Q: What does r2SCAN+rVV10 give for orthorhombic CdCs2Te2 (space group Pbam)?
A: The mass density is 4.41 g/cc and the atomization energy per atom is 2.52 eV per atom.

Q: What does r2SCAN+rVV10 give for orthorhombic K2NaO3Sc (space group Cmme)?
A: The mass density is 2.63 g/cc, the signed distance to the hull of all other phases (positive above) is 32 meV atom⁻¹ and the atomization energy per atom is 4.55 eV per atom.

Task: estimate the r2SCAN meta-GGA result for Rb3AgPdO4 (space group C2/m).
Answer: ω_max(Γ) without LO-TO splitting 583 cm⁻¹, position of the strongest IR band 492 cm⁻¹, ratio of strongest-line to total infrared intensity (I_max/I_tot) 56 %, IR intensity of the strongest mode 2000 km/mol per formula unit and total integrated infrared absorption intensity per unit volume 20.28 km/mol per Å³

Task: estimate the r2SCAN+rVV10 result for orthorhombic GeI4Tl2 (space group P21212).
Answer: mass density 5.96 g/cc and atomization energy per atom 2.60 eV per atom

Q: What does HSE06 hybrid DFT give for rhombohedral CrI6InTl2 (space group R-3)?
A: The calculated E_g (direct) is 1.11 eV.

Q: What does r2SCAN+rVV10 give for IrBrCl2 (space group C2/m)?
A: The E_f is -0.6 eV per atom.

Q: What does r2SCAN meta-GGA give for cubic Cd3Sb4Sr3 (space group I-43d)?
A: The r2SCAN-calculated ε_inf is 16.93.

Q: What does Boltzmann equation in r2SCAN give for orthorhombic GeNaO4Sc (space group Pnma) (temperature: 300)?
A: The average κ_L at room temperature (BTE, r2SCAN) is 4.16 W/(m K), the lowest directional κ_L at room temperature (r2SCAN) is 1.25 W/(m K), the ratio of the largest to the smallest principal lattice thermal conductivity at room temperature calculated with r2SCAN is 4.8, the mode-averaged phonon linewidth normalized by frequency at room temperature with the r2SCAN meta-GGA is 2.1 % and the relative coherence contribution to the lattice thermal conductivity at room temperature (BTE, r2SCAN) is 7 %.

Q: What does r2SCAN meta-GGA give for rhombohedral ClHZr (space group R-3m)?
A: The mass density is 4.49 g/cc, the signed distance to the hull of all other phases (positive above) is 54 meV atom⁻¹, the atomization energy per atom is 4.34 eV per atom and the electronic density of states at the Fermi level N(E_F) is 0.29 per eV per atom.

Q: What does r2SCAN meta-GGA give for triclinic AgF5MgPb (space group P-1) (remark: without LO-TO splitting)?
A: The highest-frequency Γ mode without LO–TO splitting is 540 cm⁻¹.

Q: What does r2SCAN+rVV10 give for tetragonal zirconium(IV) bromide (ZrBr4) (space group I4/mmm)?
A: The wavenumber of the softest optical phonon is -53 cm⁻¹ and the highest Γ-point phonon frequency including LO–TO splitting is 320 cm⁻¹.

Q: What does HSE06 hybrid DFT give for monoclinic potassium gallium disulfide (KGaS2) (space group C2/c)?
A: The calculated band gap is 4.2 eV.

Task: estimate the r2SCAN meta-GGA result for inverse perovskite rubidium auride oxide.
Answer: smallest direct gap of the r2SCAN band structure underlying the model 0.38 eV

Task: estimate the r2SCAN meta-GGA result for cubic Ac3AlC (space group Pm-3m).
Answer: calculated band gap 0.0 eV

Task: estimate the at 0 K, r2SCAN+rVV10 result for rhombohedral Na3SSe3V (space group R3c).
Answer: largest component of the clamped Pockels tensor 12.70 pm/V, maximum clamped electro-optic figure of merit n³r 189.0 pm/V and constant-strain n³r normalised by the permittivity along the field for the most favourable direction 17.84 pm/V

Q: What does r2SCAN meta-GGA give for rhombohedral Br6Ca6HgI6S (space group R-3)?
A: The calculated band gap is 2.1 eV.

Q: What does HSE06 hybrid DFT give for orthorhombic SnSr2 (space group Pnma)?
A: The calculated band gap is 0.5 eV.

Q: What does r2SCAN meta-GGA give for tetragonal As3Mg4NaO12 (space group I-42d) (temperature: 300)?
A: The largest eigenvalue of κ_lat (r2SCAN, phonon BTE, T = 300 K) is 6.55 W/(m K), the isotopically pure average lattice thermal conductivity at room temperature (r2SCAN, BTE) is 5.90 W/(m K), the four-phonon scattering rate of heat-carrying phonons normalized to their total rate at room temperature (Boltzmann equation, r2SCAN functional) is 5 % and the MFP below which phonons contribute 50% of κ_lat at room temperature (r²SCAN, BTE) is 49.0 nm.

Task: estimate the r2SCAN meta-GGA result for rhombohedral mercury dibromide (HgBr2) (space group R-3m).
Answer: total magnetic moment per atom 0.0 μB per atom

Q: What does r2SCAN meta-GGA give for rhombohedral Cl6Te (space group R-3)?
A: The principal EFG component V_zz at Cl is 33.67 10²¹ V/m², the field-gradient asymmetry (V_xx − V_yy)/V_zz at the Cl nucleus is 0.04, the chlorine-35 nuclear quadrupole resonance (NQR) frequency is 33.26 MHz and the ³⁵Cl NQCC is 66.51 MHz.

Task: estimate the r2SCAN+rVV10 result for orthorhombic mercuric bromoiodide (HgIBr) (space group I212121).
Answer: calculated band gap 1.8 eV
In experiments on HgIBr (alloy, Cmc21), the band gap is 2.7 eV (approximate absorption edge from UV-vis diffuse reflectance).

Q: What does GGA-PBE give for SnI2Cl4 (space group C222)?
A: The mass density is 2.36 g/cc, the signed distance to the hull of all other phases (positive above) is 9 meV atom⁻¹, the atomization energy per atom is 2.34 eV per atom and the electronic density of states at the Fermi level N(E_F) is 0.00 per eV per atom.

Q: What does Slack's formula on r2SCAN's elastic constants give for orthorhombic cobalt phosphosulphide (CoPS) (space group Pmn21)?
A: The κ_lat at room temperature from Slack's equation is 70.5 W/(m K).

Task: estimate the a learned potential, at 300 K with vibrations, on a structure that the potential relaxed and DFT didn't result for trigonal F3Li7Mn2O6 (space group P-31m).
Answer: finite-temperature volume V at room temperature (MLIP, vibrations included) 8.26 Å³/atom